Simulation summary

MgSb2O6 (P-31m, #162) | hybrid DFT (HSE06) | volume: 12 Å³/atom; vs experimental value: MgSb2O6 (P42/mnm): volume = 10.97 Å³/atom (diffraction)
CaMg8Pd4 (I4/mmm) | DFT (r2SCAN) | volume: 19 Å³/atom
aeschynite-type CaTa2O6 | r2SCANh | volume: 12 Å³/atom; vs experimental value: volume = 12.41 Å³/atom (diffraction)
Sr2YTaO6 (P21/c) | DFT (r2SCAN) | volume: 14 Å³/atom; vs experimental value: volume = 14.04 Å³/atom (293 K, diffraction)
Mg3TeSe2 (Cmc2_1, #36) | DFT (r2SCAN) | volume: 29 Å³/atom
Mg2CrNb2O8 (C2/c, #15) | DFT (r2SCAN) | volume: 11 Å³/atom
ZrTi2O (Cmmm, #65) | DFT (r2SCAN) | volume: 15 Å³/atom
RbHSeO4 (P212121) | r2SCAN+rVV10 | volume: 15 Å³/atom; vs experimental value: RbHSeO4 (P1): volume = 16.14 Å³/atom (diffraction)
CuSn2Sb3 (Cc, #9) | DFT (r2SCAN) | volume: 32 Å³/atom
MnZnGa (P6_3/mmc, #194) | r2SCAN+rVV10 | volume: 14 Å³/atom
MgBeSi2P4 (I-4, #82) | DFT (r2SCAN) | volume: 19 Å³/atom
CeCdV2O8 (I-4m2, #119) | r2SCAN+U | volume: 14 Å³/atom
Ca2CuSi (Amm2) | DFT (r2SCAN) | volume: 24 Å³/atom
BaMg2P2 (P-3m1) | DFT (r2SCAN) | volume: 25 Å³/atom
LiGaS2 (Pna21) | DFT (r2SCAN) | volume: 20 Å³/atom; vs experimental value: volume = 19.90 Å³/atom (diffraction)
Ca2MgWO6 (P2_1/c, #14) | hybrid DFT (HSE06) | volume: 12 Å³/atom; vs experimental value: volume = 11.60 Å³/atom (293 K, diffraction)
ilmenite-type ZnMnO3 | DFT (r2SCAN) | volume: 10 Å³/atom
LuTa3O9 (P2_1, #4), nonmagnetic calculation | DFT (r2SCAN) | volume: 12 Å³/atom
LiGa3P2Se2 (P-4m2, #115) | DFT (r2SCAN) | volume: 22 Å³/atom
Hg5O2F5 (P-1, #2) | r2SCAN+rVV10 | volume: 16 Å³/atom
Y3IrO6 (R-3, #148) | hybrid DFT (HSE06) | volume: 14 Å³/atom
CoTaTe5 (Cmcm, #63) | r2SCAN+rVV10 | volume: 26 Å³/atom
NaAlTi3O8 (Cm, #8) | hybrid DFT (HSE06) | volume: 11 Å³/atom
ScB3O6 (C2, #5) | r2SCAN+rVV10 | volume: 11 Å³/atom
Ca2HgSe3 (Cc, #9) | r2SCAN+rVV10 | volume: 33 Å³/atom
MgCrO4 (Cmcm) | HSE06+D3 | volume: 12 Å³/atom; vs experimental value: volume = 11.78 Å³/atom (diffraction)
Fe8Co2Si (C2/m, #12) | DFT (r2SCAN) | volume: 11 Å³/atom
BaSi6N8 (Imm2, #44) | DFT (r2SCAN) | volume: 12 Å³/atom
rutile GeO2 (P42/mnm) | r2SCAN+rVV10 | volume: 9 Å³/atom; vs experimental value: volume = 9.20 Å³/atom (diffraction)
Fe2Co3Si (P-3m1, #164) | DFT (r2SCAN) | volume: 11 Å³/atom
PbS2 (P6_3mc, #186) | HSE06+D3 | volume: 23 Å³/atom
Ga4BiSb3 (P-43m, #215) | DFT (PBEsol) | volume: 29 Å³/atom